TiHfZn4 (F-43m, cubic)
functional: PBEsol
remark: without LO-TO splitting
highest Γ-point phonon frequency: 308 cm^-1

α-quartz GeO2 (P3_121, trigonal)
functional: r2SCAN
remark: without LO-TO splitting
highest Γ-point phonon frequency: 944 cm^-1
expt.: highest zone-centre phonon 960 cm⁻¹ (Raman)

NiPt (R-3m, rhombohedral), fixed RuPt cell
functional: r2SCAN
remark: without LO-TO splitting
highest Γ-point phonon frequency: 218 cm^-1

InGaBi2 (P3m1, trigonal)
functional: PBEsol
remark: without LO-TO splitting
highest Γ-point phonon frequency: 174 cm^-1

MgGeAs2 (I-42d)
functional: PBEsol
remark: without LO-TO splitting
highest Γ-point phonon frequency: 289 cm^-1

rock-salt InP, ε_biax = +1% in the (110) plane, all other strains zero
functional: PBEsol
remark: without LO-TO splitting
highest Γ-point phonon frequency: 167 cm^-1
expt.: unstrained InP (zincblende, F-43m): highest zone-centre phonon 308.2 cm⁻¹ (4.2 K, quoted from earlier work)

ZrV3C4 (Pm-3m), on the lattice of TaV3C4
functional: PET-OMAD-S (machine-learned potential)
remark: without LO-TO splitting
highest Γ-point phonon frequency: 838 cm^-1

MgCdSn2P4 (I-4, tetragonal)
functional: r2SCAN
remark: without LO-TO splitting
highest Γ-point phonon frequency: 363 cm^-1

HfTiCu (P4/nmm, tetragonal)
functional: r2SCAN
remark: without LO-TO splitting
highest Γ-point phonon frequency: 295 cm^-1

In5Ga2P3Sb4 (R3m)
functional: PBEsol
remark: without LO-TO splitting
highest Γ-point phonon frequency: 307 cm^-1

In4AlSb5 (I-4m2, tetragonal), +0.75% shear, axes [110] and [001]
functional: PBEsol
remark: without LO-TO splitting
highest Γ-point phonon frequency: 299 cm^-1

AgGa3As2Se2 (P-4m2)
functional: HSE06
remark: without LO-TO splitting
highest Γ-point phonon frequency: 281 cm^-1

ordered chalcopyrite ZnSnP2, ε_[110] = -1.5%, uniaxial
functional: r2SCAN
remark: without LO-TO splitting
highest Γ-point phonon frequency: 359 cm^-1

Cu2ZnSiS4 (Pmn2_1, orthorhombic), +0.75% isotropic strain within the (001) plane
functional: PBEsol
remark: without LO-TO splitting
highest Γ-point phonon frequency: 503 cm^-1

Mg2Zn3SSe4 (R3m, rhombohedral)
functional: r2SCAN
remark: without LO-TO splitting
highest Γ-point phonon frequency: 338 cm^-1

FePt2Sb (I4/mmm, tetragonal)
functional: PBEsol
remark: without LO-TO splitting
highest Γ-point phonon frequency: 175 cm^-1